Simulation summary

[WC] rock-salt hafnium monocarbide, (001) slab, 9.3 Å thick: work function = 4.0 eV; vs lab value: HfC (Fm-3m): work function 3.4 eV
[DFT (PBEsol)] Pb4SSe3 (Pmmm), neutral S-on-Se antisite (site 1 of 2), 32-atom cell: calculated gap between filled and empty levels = 0.130 eV
[HSE06@PBE] trigonal PdRb2C2 (P-3m1), (11-20) slab, 10.7 Å thick: calculated band gap = 2.0 eV; vs lab value: PdRb2C2 (P-3m1): optical gap 2.77 eV (at the absorption edge's inflection point, at an unstated temperature, by diffuse reflectance, on a powder)
[MACE-MPA-0+D3(BJ) (machine-learned potential)] tetragonal TiZrSr2O6 (I4/m): volume = 13 Å³/atom
[DFT-LDA] GeCo (Pm-3m), (110) surface, 10.4 Å film: density of states within about 0.2 eV of the Fermi level = 0.814 states/eV per atom, spin polarisation near the Fermi level = -0.86 %, largest spin moment on one atom = 0.506 μB
[PBE+D3(BJ)] monoclinic ZnSn5O6 (Pm): mean electron mass = 0.39 m_e
[DFT (PBE)] Hf3ZrSe5Te3 (Pm), Cl substituting for Se (site 2 of 5), 1 in 10 (remark: doubtful): net spin moment of the cell = 0.000 μB, largest spin moment on one atom = 0.000 μB
[HSE06@PBE] monoclinic Mo2S2SeTe (Pm), 2D slab, 2 layers thick (remark: doubtful): ionization energy = 4.5 eV
[DFT (r2SCAN)] orthorhombic yttrium orthoaluminate, neutral O vacancy (4-fold site), supercell of 40 atoms: largest shift of a host atom = 0.040 Å
[DFT (PBE)] ilmenite-type LN (R-3), (0001) slab, 9.4 Å thick: electron affinity = 2.9 eV; vs lab value: LiNbO3 (R3c): electron affinity 1.5 eV
[AM05] Cu (copper): density of states within about 0.4 eV of the Fermi level = 0.281 states/eV per atom
[DFT (PBE)] 1T-PtSe2 (P-3m1) (remark: doubtful: it includes the strain energy of another functional's geometry): energy of formation = -0.4 eV/atom
[DFT (PBE)] vacancy-ordered double perovskite Cs2SnBr6 (Fm-3m), neutral Sn vacancy, 36-atom cell, from the pure elements (remark: doubtful: it includes the strain energy of another functional's geometry): defect formation energy = 6.0 eV
[HSE06@PBE] monoclinic AlGa2In3P6 (C2), (100) slab, 18.0 Å thick: calculated smallest direct gap = 1.859 eV
[MACE-MPA-0 (machine-learned potential)] BaThTe4 (C2/m): energy of formation = -1.3 eV/atom
[DFT (r2SCAN)] SnBi, (100) film, about 9 Å thick, with Ge for the outermost Sn (remark: doubtful): density of states within about 0.2 eV of the Fermi level = 0.449 states/eV per atom